DFT results

DFT (PBEsol) run on rhombohedral Hf4WC5 (space group R-3m), point defect V_C (q = 0) (site 2 of 3), 30-atom cell, from the pure elements finished: ΔEf = 1.36 eV
DFT (PBEsol) run on Mg3Zn2CdS3Se3 (space group P31m) finished: longitudinal sound velocity vl (polycrystalline) = 4.697 km/s, transverse wave speed cT in a polycrystalline solid = 2.242 km/s, Debye temperature derived from elastic moduli = 262.4 K
DFT (PBEsol) run on orthorhombic Cd3SeS2 (space group Cmc21), (110) slab, 6.3 Å film finished: VBM depth below vacuum = 6.01 eV
PBE+D3(BJ) run on epsilon-gallium(II) telluride finished: unit cell dimension a = 4.086 Å, c = 16.49 Å
WC run on trigonal In2PAs (space group P3m1), (11-20) slab, 6.4 Å film finished: VBM depth below vacuum = 5.29 eV
TPSS run on IrAl (space group P3m1), Cd substituting for Al (site 2 of 4), under -3% of biaxial strain in the (0001) plane, 1 in 16 finished: density of states within about 0.4 eV of the Fermi energy = 0.546 states/eV per atom
PW91 run on zinc blende gallium(III) arsenide, (110) slab, 18.1 Å film finished: VBM depth below vacuum = 4.83 eV [expt.: ionisation energy 5.4 eV (single crystal, (110) face, cleaved surface, photoelectric yield spectra)]
DFT (PBEsol) run on cubic palladium diselenide (space group Pa-3), point defect V_Pd (q = 0), 24-atom cell finished: average nearest-neighbor outward relaxation at the defect site = 0.001 Å, maximum host-atom displacement = 0.075 Å
DFT (r2SCAN) run on orthorhombic WSiGe (space group Pmmn), (010) slab, 4.0 Å film (remark: doubtful: it includes the strain energy of another functional's geometry) finished: specific surface energy = 2.00 J m⁻²
DFT (PBE) run on trigonal Mg2Cd2Se3Te (space group P3m1), (11-20) slab, 11.0 Å film finished: conduction band minimum below the vacuum level = 4.05 eV
MACE-MPA-0 (machine-learned potential) run on rhombohedral RhCo (space group R-3m), (10-10) slab, 5.3 Å film finished: specific surface energy = 2.13 J m⁻²
r2SCANh run on GeBi2Se4 (space group R3m) finished: calculated largest Eg near the Fermi energy = 0.621 eV, calculated energy gap between occupied and unoccupied states = 0.621 eV
DFT (PBE) run on Ta2NbC3 (space group Immm), (010) surface, 6.7 Å film finished: mean distance to the closest neighbouring atom = 2.164 Å, film thickness measured between the outermost atomic centers = 4.678 Å, closest atom–atom distance = 2.086 Å
PW91 run on monoclinic In4BAs2Sb3 (space group Cm), point defect Sn_In (next to 4 Sb), 1 in 12 finished: density of states within about 0.4 eV of the Fermi energy = 0.141 states/eV per atom
DFT (r2SCAN) run on trigonal Ga5AlN6 (space group P31m) finished: calculated energy band gap = 2.72 eV
DFT (r2SCAN) run on tetragonal PdZnAl4 (space group I422) finished: calculated energy band gap = 0.00 eV
DFT (PBE) run on rhombohedral InGa3Sb4 (space group R3m), (11-20) slab, 11.2 Å film finished: VBM depth below vacuum = 4.51 eV
PBE+D3(BJ) run on Td-tungsten telluride, nanosheet, 1 layer finished: WF = 4.35 eV [expt.: WTe2 (Pmn21): work function 4.9 eV ((001) face, laser ARPES)]
DFT (r2SCAN) run on Al (space group Fm-3m), (001) surface, 10.0 Å film finished: specific surface energy = 1.11 J m⁻² [expt.: Al (Fm-3m): mean surface energy 1.08 J/m² (solid at melting point)]
DFT (r2SCAN) run on C14 YOs2 (space group P63/mmc), point defect Sc_Y, 8.33% Sc finished: unit cell dimension a = 5.263 Å, c = 8.893 Å, average bond length at the dopant site (16 nearest neighbors) = 3.125 Å, relative change in mean atomic volume = -0.586 %
PBE+D3(BJ) run on orthorhombic WSSe (space group Imm2), nanosheet, 2 layers finished: cleaving energy = 0.59 J m⁻²
r2SCAN+D3(BJ)-ATM run on Th2Zn (space group I4/mcm), Cd substituting for Zn, 25% Cd finished: density of states within about 0.4 eV of the Fermi energy = 1.025 states/eV per atom
rev-vdW-DF2 run on trigonal Nb2SSe3 (space group P3m1), point defect V_Se (q = 0) (site 3 of 3), 24-atom cell (remark: doubtful) finished: density of states within about 0.4 eV of the Fermi energy = 0.589 states/eV per atom
DFT (PBEsol) run on rhombohedral lanthanum aluminum oxide (space group R-3c), point defect V_La (q = 0), 40-atom cell (remark: doubtful: the moment doesn't fit the electron count, so bands are partly filled on this k-mesh) finished: calculated largest Eg near the Fermi energy = 3.960 eV, calculated energy gap between occupied and unoccupied states = 0.000 eV [expt.: undoped LaAlO3 (perovskite, R-3c): band gap 5.6 eV]